crystal  symmetry  case  functional  remark  result  experimental value
Na2InAlSe4  I-4  -  AM05  -  elastic constant C13 23.74 GPa; elastic constant C33 21.94 GPa; elastic constant C44 15.63 GPa; Poisson's ratio (Hill average) 0.338; longitudinal speed of sound in a polycrystal 3.218 km/s; transverse speed of sound in a polycrystal 1.592 km/s  -
PtAs  P6_3/mmc  -  DFT (r2SCAN)  -  elastic constant C13 122.5 GPa; elastic constant C33 295.2 GPa; elastic constant C44 8.77 GPa; Poisson's ratio (Hill average) 0.430  -
VCu  P4/mmm  -  DFT (r2SCAN)  -  elastic constant C13 168.5 GPa; elastic constant C33 237.3 GPa; elastic constant C44 121.4 GPa; Poisson's ratio (Hill average) 0.359; longitudinal speed of sound in a polycrystal 5.756 km/s; transverse speed of sound in a polycrystal 2.695 km/s  -
Gd2Cu2S5  P4_2/m  -  DFT (r2SCAN)  -  elastic constant C13 50.30 GPa; elastic constant C33 165.3 GPa; elastic constant C44 0.86 GPa; largest spin moment on one atom 6.983 μB; Poisson's ratio (Hill average) 0.429  -
MoFeGa  I4mm  -  DFT (r2SCAN)  doubtful  elastic constant C13 188.0 GPa; elastic constant C33 284.1 GPa; elastic constant C44 142.4 GPa; Poisson's ratio (Hill average) 0.299; longitudinal speed of sound in a polycrystal 6.203 km/s; transverse speed of sound in a polycrystal 3.320 km/s  -
CsAgCdS2  I-4m2  -  DFT (PBEsol)  -  elastic constant C13 18.46 GPa; elastic constant C33 43.03 GPa; elastic constant C44 13.40 GPa; median energy of the optical transitions 5.371 eV; Poisson's ratio (Hill average) 0.287; longitudinal speed of sound in a polycrystal 3.099 km/s  -
Cu2Pt  P-3m1  -  DFT (PBEsol)  -  elastic constant C13 134.1 GPa; elastic constant C33 318.3 GPa; elastic constant C44 57.20 GPa; Poisson's ratio (Hill average) 0.333; longitudinal speed of sound in a polycrystal 4.730 km/s; transverse speed of sound in a polycrystal 2.367 km/s  -
Ac2HfN2Se2  I4/mmm  -  DFT (PBEsol)  -  elastic constant C13 39.91 GPa; elastic constant C33 142.1 GPa; elastic constant C44 39.57 GPa; median energy of the optical transitions 5.051 eV; Poisson's ratio (Hill average) 0.251; longitudinal speed of sound in a polycrystal 4.451 km/s  -
Al4SnSb2Se  I-42m  at the lattice parameters of Ga4SnSb2Se  DFT (r2SCAN)  -  elastic constant C13 41.80 GPa; elastic constant C33 84.53 GPa; elastic constant C44 39.05 GPa; Poisson's ratio (Hill average) 0.269; longitudinal speed of sound in a polycrystal 4.882 km/s; transverse speed of sound in a polycrystal 2.743 km/s  -
AlB2-type WB2  -  -  DFT (r2SCAN)  -  elastic constant C13 267.2 GPa; elastic constant C33 395.9 GPa; elastic constant C44 148.9 GPa; Poisson's ratio (Hill average) 0.291; longitudinal speed of sound in a polycrystal 6.524 km/s; transverse speed of sound in a polycrystal 3.542 km/s  -
LaYSbAs  R3m  -  DFT (PBEsol)  -  elastic constant C13 52.37 GPa; elastic constant C33 103.3 GPa; elastic constant C44 57.57 GPa; Poisson's ratio (Hill average) 0.262; longitudinal speed of sound in a polycrystal 4.393 km/s; transverse speed of sound in a polycrystal 2.494 km/s  -
MgTi4Ag2Zn  R-3m  -  DFT (r2SCAN)  -  elastic constant C13 43.80 GPa; elastic constant C33 208.2 GPa; elastic constant C44 13.84 GPa; largest spin moment on one atom 1.110 μB; Poisson's ratio (Hill average) 0.382; longitudinal speed of sound in a polycrystal 4.821 km/s  -
TaFeAs  P-62m  -  hybrid DFT (HSE06)  doubtful: it relaxed to a cell whose proportions differ from the given one's by over 8%  elastic constant C13 109.7 GPa; elastic constant C33 251.7 GPa; elastic constant C44 54.75 GPa; largest spin moment on one atom 2.692 μB; Poisson's ratio (Hill average) 0.346; longitudinal speed of sound in a polycrystal 4.369 km/s  -
Sr2BiI  R-3m  -  DFT (r2SCAN)  -  elastic constant C13 13.76 GPa; elastic constant C33 30.99 GPa; elastic constant C44 13.32 GPa; Poisson's ratio (Hill average) 0.249; longitudinal speed of sound in a polycrystal 2.811 km/s; transverse speed of sound in a polycrystal 1.624 km/s  -
Tl2CdSiS4  I-42m  at the lattice parameters of Tl2CdGeS4  DFT (PBEsol)  -  elastic constant C13 16.86 GPa; elastic constant C33 93.79 GPa; elastic constant C44 8.06 GPa; Poisson's ratio (Hill average) 0.336; longitudinal speed of sound in a polycrystal 2.871 km/s; transverse speed of sound in a polycrystal 1.428 km/s  -
K2ZnSnSe4  I-42m  -  DFT (PBEsol)  -  elastic constant C13 9.28 GPa; elastic constant C33 74.01 GPa; elastic constant C44 11.07 GPa; Poisson's ratio (Hill average) 0.253; longitudinal speed of sound in a polycrystal 3.101 km/s; transverse speed of sound in a polycrystal 1.782 km/s  -
TiVS2Se2  P-3m1  -  r2SCAN+rVV10  -  elastic constant C13 12.18 GPa; elastic constant C33 41.81 GPa; elastic constant C44 14.98 GPa; largest spin moment on one atom 1.258 μB; orbital moment of the most magnetic element -0.023 μB; Poisson's ratio (Hill average) 0.233  -
MnGeN2  P6_3/mmc  -  DFT (PBEsol)  -  elastic constant C13 126.0 GPa; elastic constant C33 515.9 GPa; elastic constant C44 99.42 GPa; largest spin moment on one atom 2.193 μB; Poisson's ratio (Hill average) 0.257; longitudinal speed of sound in a polycrystal 7.114 km/s  MnGeN2 (Pna21): ordered moment 3.5 μB (for Mn, 298 K)
CdZn5S5Se  P3m1  -  DFT (PBEsol)  -  elastic constant C13 44.75 GPa; elastic constant C33 140.2 GPa; elastic constant C44 23.47 GPa; Poisson's ratio (Hill average) 0.324; longitudinal speed of sound in a polycrystal 4.917 km/s; transverse speed of sound in a polycrystal 2.508 km/s  -
NbFe2Ni5  I4/mmm  on the lattice of CrFe2Ni5  DFT (PBEsol)  -  elastic constant C13 237.9 GPa; elastic constant C33 392.2 GPa; elastic constant C44 168.1 GPa; largest spin moment on one atom 2.164 μB; Poisson's ratio (Hill average) 0.325; longitudinal speed of sound in a polycrystal 6.675 km/s  -
GdCoGe3  I4mm  -  DFT (PBEsol)  -  elastic constant C13 71.77 GPa; elastic constant C33 185.4 GPa; elastic constant C44 48.91 GPa; largest spin moment on one atom 6.920 μB; Poisson's ratio (Hill average) 0.285; longitudinal speed of sound in a polycrystal 4.687 km/s  -
Ta2CrCo  P4/mmm  -  DFT (r2SCAN)  -  elastic constant C13 149.3 GPa; elastic constant C33 405.2 GPa; elastic constant C44 62.28 GPa; Poisson's ratio (Hill average) 0.355; longitudinal speed of sound in a polycrystal 4.985 km/s; transverse speed of sound in a polycrystal 2.366 km/s  -
ZrVS2Se2  P-6m2  -  r2SCAN+D3(BJ)  -  elastic constant C13 17.82 GPa; elastic constant C33 46.28 GPa; elastic constant C44 5.68 GPa; largest spin moment on one atom 1.255 μB; Poisson's ratio (Hill average) 0.315  -
CaGe2S3  P-3m1  -  HISS  -  elastic constant C13 45.14 GPa; elastic constant C33 119.5 GPa; elastic constant C44 60.57 GPa; Poisson's ratio (Hill average) 0.218; longitudinal speed of sound in a polycrystal 5.969 km/s; transverse speed of sound in a polycrystal 3.582 km/s  -
Zn7CuO8  P4/mmm  -  DFT (r2SCAN)  -  elastic constant C13 164.6 GPa; elastic constant C33 269.1 GPa; elastic constant C44 92.11 GPa; Poisson's ratio (Hill average) 0.339; longitudinal speed of sound in a polycrystal 6.424 km/s; transverse speed of sound in a polycrystal 3.170 km/s  -
Zn2AlPN4  I-4  -  DFT (PBEsol)  -  elastic constant C13 158.8 GPa; elastic constant C33 288.7 GPa; elastic constant C44 155.2 GPa; Poisson's ratio (Hill average) 0.267; longitudinal speed of sound in a polycrystal 8.388 km/s; transverse speed of sound in a polycrystal 4.727 km/s  -
Co2B  I4/mcm  -  DFT (r2SCAN)  -  elastic constant C13 195.2 GPa; elastic constant C33 392.3 GPa; elastic constant C44 122.4 GPa; largest spin moment on one atom 1.452 μB; Poisson's ratio (Hill average) 0.293; longitudinal speed of sound in a polycrystal 7.430 km/s  ordered moment 0.8 μB (tetragonal CuAl2-type, for Co)
Ta2WMoCo8  P3m1  -  DFT (PBEsol)  -  elastic constant C13 180.9 GPa; elastic constant C33 495.4 GPa; elastic constant C44 93.65 GPa; largest spin moment on one atom 0.129 μB; Poisson's ratio (Hill average) 0.309; longitudinal speed of sound in a polycrystal 5.946 km/s  -
CsCoS2  R3m  -  DFT (PBEsol)  -  elastic constant C13 34.87 GPa; elastic constant C33 127.1 GPa; elastic constant C44 33.63 GPa; Poisson's ratio (Hill average) 0.257; longitudinal speed of sound in a polycrystal 4.896 km/s; transverse speed of sound in a polycrystal 2.799 km/s  -
LiAgAl2Se4  I-4  -  DFT (r2SCAN)  -  elastic constant C13 41.87 GPa; elastic constant C33 61.74 GPa; elastic constant C44 27.34 GPa; Poisson's ratio (Hill average) 0.324; longitudinal speed of sound in a polycrystal 4.199 km/s; transverse speed of sound in a polycrystal 2.143 km/s  -
Hf2AuAl  I4/mmm  -  DFT (r2SCAN)  -  elastic constant C13 115.7 GPa; elastic constant C33 213.1 GPa; elastic constant C44 89.36 GPa; Poisson's ratio (Hill average) 0.355; longitudinal speed of sound in a polycrystal 3.868 km/s; transverse speed of sound in a polycrystal 1.831 km/s  -
YBr3  R-3  -  DFT (LDA)  -  elastic constant C13 5.62 GPa; elastic constant C33 24.81 GPa; elastic constant C44 6.00 GPa; Poisson's ratio (Hill average) 0.286  -